Task: estimate the SCAN result for Pt6GeSi2 (P-6) (uniaxially strained by -2% along [0001]).
Answer: D(E) averaged from about 0.2 eV below to about 0.2 eV above EF 0.189 states/eV per atom

Q: What does DFT-LDA give for CaZnO2 (P3m1) (remark: doubtful: it includes the strain energy of another functional's geometry)?
A: The E_form is -2.38 eV/atom.

Q: What does MACE-MPA-0 (machine-learned potential) give for WC-type zirconium monotelluride (biaxially strained by +1.5% in the (0001) plane, cell otherwise fixed)?
A: The lowest zone-centre optic mode frequency (negative when imaginary) is 162.7 1/cm.

Q: What does DFT (PBEsol) give for Ba2ZrTiO6 (Fm-3m) (+0.5% uniaxial strain along [110])?
A: The volume is 13.5 Å³/atom.

Q: What does MACE-MPA-0 (machine-learned potential) give for Ba3Sn2Te7 (I4/mmm)?
A: The volume is 38.5 Å³/atom.

Q: What does HSE06 hybrid DFT give for GaBP2 (P3m1)?
A: The calculated direct gap Eg,dir is 1.840 eV.

Task: estimate the DFT (PBE) result for InSbNAs (P3m1).
Answer: K0 63 GPa

Experimentally, InN (F-43m) has a highest zone-centre phonon of 457 cm⁻¹ (film, Raman scattering).
Task: estimate the DFT (PBEsol) result for cubic indium(III) nitride (biaxially strained by -3% in the (001) plane, cell otherwise fixed) (remark: without LO-TO splitting).
Answer: highest Γ-point phonon frequency 514 1/cm

Task: estimate the SevenNet-l3i5 (machine-learned potential) result for TiNiSi4 (F222) (remark: doubtful: it relaxed to a cell whose proportions differ from the given one's by over 8%).
Answer: E_form -0.28 eV/atom

Task: estimate the DFT (PBEsol) result for HfTiN2 (P4/mmm) (biaxially strained by +2% in the (001) plane, cell otherwise fixed).
Answer: calculated band gap Eg 0.00 eV

Experiment gives TiS2 (hexagonal, P-3m1) a formation enthalpy of -407.1 kJ/mol (298 K).
Q: What does DFT-LDA give for titanium(IV) sulfide (P6_3mc) (remark: doubtful: it includes the strain energy of another functional's geometry)?
A: The E_form is -1.46 eV/atom.

Q: What does DFT (PBEsol) give for TaZrC2 (R-3m) (using the TaNbC2 cell parameters)?
A: The K0 is 377 GPa.

Task: estimate the DFT-LDA result for TiTaNbC3 (I4mm).
Answer: D(E) averaged from about 0.2 eV below to about 0.2 eV above EF 0.323 states/eV per atom

Q: What does DFT (PBE) give for La5FePb3 (P6_3/mcm)?
A: The E_form is -0.41 eV/atom.

Q: What does r2SCAN meta-GGA give for a two-dimensional (2D) nanosheet of Pt2STe (uniaxial ε = +0.5% along the shortest lattice translation)?
A: The D(E) averaged from about 0.2 eV below to about 0.2 eV above EF is 0.523 states/eV per atom.

Task: estimate the DFT (PBEsol) result for YVCoCu (Amm2) (using the YVCoAu cell parameters).
Answer: average Fermi velocity 1.947 10⁵ m/s

Q: What does DFT-LDA give for In2Ga2NAs3 (Pm) (under biaxial strain of +1% in the (100) plane)?
A: The ΔE vs. the undeformed cell is 2.001 meV atom⁻¹ and the mean in-plane stress (negative in compression) is 1.479 GPa.

Task: estimate the DFT (PBEsol) result for gold dioxide (P4_2/mnm) (remark: doubtful: it includes the strain energy of another functional's geometry).
Answer: E_form 0.09 eV/atom

Task: estimate the DFT-LDA result for CuAlCr2Se6 (R3).
Answer: D(E) averaged from about 0.2 eV below to about 0.2 eV above EF 0.542 states/eV per atom, spin polarization near EF 53.20 % and largest single-site spin moment (m_max) 2.921 μ_B

Q: What does MACE-MPA-0 (machine-learned potential) give for In3GaSb4 (Cm)?
A: The E_form is -0.13 eV/atom.

Q: What does DFT-LDA give for ScB7N8 (Imm2) (remark: doubtful)?
A: The D(E) averaged from about 0.4 eV below to about 0.4 eV above EF is 0.089 states/eV per atom.

Q: What does DFT (PBEsol) give for Zn5S4Se (I-4m2)?
A: The volume is 19.8 Å³/atom.

Task: estimate the DFT-LDA result for TiCo2Ni (P4/mmm) (+0.8% biaxial strain in the (100) plane).
Answer: magnetization M 0.35 μB per atom

Q: What does DFT (PBEsol) give for CuPt-type InGaAs2 (under biaxial strain of +1.5% in the (0001) plane)?
A: The unit cell dimension a is 4.218 Å, the c is 20.26 Å, the calculated density is 5.338 g cm⁻³, the average nearest-neighbor distance ⟨dNN⟩ is 2.512 Å, the shortest bond length from As to its first coordination sphere is 2.450 Å and the longest As bond length in the first coordination shell is 2.638 Å.

Q: What does PET-OMat-S (machine-learned potential) give for CrFeRh4Ge2 (R-3m)?
A: The volume is 14.0 Å³/atom.

In the lab, GeS0.25Se0.75 (alloy, Pnma) shows a band gap of 1.27 eV (nanostructure, diffuse reflectance).
Task: estimate the HSE06@PBE result for Ge4SSe3 (Pm) (under biaxial strain of -1% in the (001) plane).
Answer: calculated band gap Eg 0.96 eV

In the lab, SiO2 (phase not stated) shows a band gap of 9.0 eV (indirect).
Task: estimate the HSE06@PBE result for SiO2 (P213).
Answer: calculated band gap Eg 7.41 eV

Task: estimate the DFT (PBEsol) result for PtVGeSi (Pm) (under biaxial strain of +3% in the (001) plane).
Answer: unit cell dimension a 5.885 Å, lattice parameter b 3.358 Å, c 6.216 Å, calculated density 9.374 g cm⁻³, average nearest-neighbor distance ⟨dNN⟩ 2.485 Å and shortest bond length from Pt to its first coordination sphere 2.400 Å

Task: estimate the HSE03 result for CdHg2Te3 (P3m1).
Answer: calculated band gap Eg 0.00 eV

Task: estimate the r2SCAN+D4 result for trigonal tellurium (under biaxial strain of -1.5% in the (10-10) plane).
Answer: ΔE vs. the undeformed cell 2.330 meV atom⁻¹ and mean in-plane stress (negative in compression) -0.697 GPa

Q: What does DFT (PBEsol) give for Pb2TiSnO6 (P4/mmm)?
A: The volume is 12.8 Å³/atom.

In the lab, NbC (Fm-3m) at ambient pressure shows a volume of 11.16 Å³/atom (diffraction).
Task: estimate the DFT (PBEsol) result for niobium monocarbide (F-43m) (at p = 10 GPa).
Answer: volume 13.3 Å³/atom